Computed values

Task: estimate the DFT (PBE) result for Mg₂HgZn₂Te₅ [R3m].
Answer: volume 32.9 Å³ per atom

Task: estimate the PW91 result for a neutral interstitial H atom in rock salt indium(III) nitride (32-atom supercell).
Answer: density of states within about 0.4 eV of the Fermi level 0.053 states/eV per atom

Q: What does r2SCAN meta-GGA give for ZrTiN2 [P-6m2] (remark: doubtful)?
A: The mean Fermi velocity is 4.188 10⁵ m/s.

Q: What does DFT (PBEsol) give for a (110)-oriented surface of Ta₄SeS [P4mm] (9.4 Å thin film)?
A: The theoretical band gap is 0.00 eV.

Q: What does DFT-LDA give for Co₂GeSi [P2₁]?
A: The shortest distance between two atoms is 2.291 Å.

Q: What does DFT (PBE) give for a two-dimensional (2D) nanosheet of SrCdBr₄?
A: The lattice constant a is 4.313 Å, the lattice constant b is 7.468 Å, the mean distance to the nearest neighbour is 2.873 Å, the height between the outermost atoms is 3.234 Å and the mean distance from Sr to its 6 nearest neighbours is 3.060 Å.

Q: What does DFT (PBEsol) give for HfZrTiN₃ [Imm2]?
A: The density of states within about 0.4 eV of the Fermi level is 0.376 states/eV per atom.

Q: What does DFT (PBE) give for Ti₂MoCo₂Si₃ [Cmcm]?
A: The density of states within about 0.4 eV of the Fermi level is 0.575 states/eV per atom and the energy of mixing from Ti3Co2Si3 and Mo3Co2Si3 in the Cmcm structure is -55.32 meV/atom.

Task: estimate the optB86b-vdW result for S substituting for As (3-fold site) in a sheet of As2Te3 (12.5% S) (remark: doubtful).
Answer: net spin moment of the cell 0.319 μB and largest spin moment on one atom 0.070 μB

Q: What does PBE+D3(BJ) give for a two-dimensional (2D) nanosheet of VSnSe₄ [C2/m] (layer count 2)?
A: The density of states within about 0.2 eV of the Fermi level is 0.483 states/eV per atom and the largest spin moment on one atom is 0.904 μB.

Task: estimate the r2SCAN meta-GGA result for Na2TaNbO6 [R3] (remark: doubtful).
Answer: hole mass (harmonic mean over directions) 4.849 m_e

Q: What does PBEsol+D3(BJ) give for the (11-20) surface of CdZnTe2 [R3m] (8.8 Å film)?
A: The theoretical smallest direct gap is 1.843 eV.

Task: estimate the DFT (PBE) result for a neutral Al vacancy defect (site 2 of 2) in InAl₂Sb₃ [P3m1] (24-atom supercell).
Answer: mean outward shift of the defect site's first shell of neighbours -0.219 Å and largest shift of a host atom 0.305 Å

Q: What does PBEsol+D3(BJ) give for the (001) surface of rock-salt ZnO [Fm-3m] (12.8 Å film)?
A: The ionization potential is 4.86 eV.
In the lab, ZnO (P63mc) shows an ionisation energy of 7.47 eV.

Task: estimate the r2SCAN meta-GGA result for a neutral Sr vacancy defect in SrPtAs [P6₃/mmc] (24-atom supercell).
Answer: density of states within about 0.4 eV of the Fermi level 0.612 states/eV per atom

Task: estimate the HSE06 hybrid DFT result for the (001) surface of rutile TiO2 [P42/mnm] (7.4 Å film).
Answer: ionization potential 6.65 eV
In the lab, the (001) surface of TiO2 (P42/mnm) shows an ionisation energy of 7.36 eV (single crystal, (001) face, photoelectron spectroscopy).